orthorhombic SnSr2S3F2 [Pnma], structure relaxed at the r²SCAN level by HISS -> calculated band gap 3.7 eV; vs expt.: SnSr2S3F2 (orthorhombic): band gap 3.06 eV
A-type Ce2O3 by r2SCAN0 -> calculated band gap 4.0 eV; vs expt.: band gap 2.4 eV
layered perovskite Ti2Nd2O7 by PBE0 (remark: 4f levels left out) -> calculated band gap 5.4 eV
rock-salt EuTe, geometry from r2SCAN plus rVV10 nonlocal correlation by mBJ -> calculated band gap 0.0 eV; vs expt.: band gap 2.0 eV (NaCl type, 4f to 5d(t2g) conduction band)
orthorhombic Ca2Ge, structure relaxed at the r²SCAN level by CAM-B3LYP -> calculated band gap 3.0 eV
tetragonal InTlTe2 [I4/mcm], geometry from r2SCAN plus rVV10 nonlocal correlation by HISS -> calculated band gap 1.1 eV; vs expt.: band gap 0.86 eV (indirect)
monoclinic Nb2SnO6 [C2/c], structure relaxed at the r²SCAN level by r2SCANh -> calculated band gap 2.5 eV; vs expt.: band gap 2.4 eV
B20 OsSi, structure relaxed at the r²SCAN level by r2SCAN0 -> calculated band gap 1.9 eV; vs expt.: band gap 0.34 eV (direct)
beta-GaS [P63/mmc], geometry from r2SCAN plus rVV10 nonlocal correlation by HSE06 with spin-orbit coupling -> calculated band gap 2.3 eV; vs expt.: band gap 2.5 eV
NaCl-type NdN, structure relaxed at the r²SCAN level by DD-r2SCANH (remark: 4f levels left out) -> calculated band gap 0.4 eV
rhombohedral BiTlTe2 [R-3m] by r2SCANh -> calculated band gap 1.0 eV
hexagonal Hg3AsS4Cl [P63mc], structure relaxed at the r²SCAN level by DD-RSH-CAM with spin-orbit coupling -> calculated band gap 2.7 eV; vs expt.: band gap 2.41 eV (optical absorption)